First-principles data

DFT-HSE06 gives cubic zinc monosulfide (biaxial ε$_{∥}$ = -2%, (111) plane) a calculated band gap of 3.0 eV. Measurements on unstrained ZnS (sphalerite, F-43m) find a band gap of 3.6 eV.

rSCAN gives Fe1 Na1 O6 Sn2 (C2/c, #15) (spin-polarized, FM) a calculated band gap of 1.6 eV.

DFT (LDA) gives Ba2 Hf1 O6 V1 (P4/mmm, #123) a calculated band gap of 0.0 eV.

DFT-PBE gives ordered In$_{0.8}$Al$_{0.2}$P (Imm2, #44) (P = 4 GPa) a calculated band gap of 1.2 eV. Experiment gives In0.8Al0.2P (P63mc) a band gap of 1.8 eV (nanostructure, 300 K, broad cathodoluminescence peak assigned to the shell).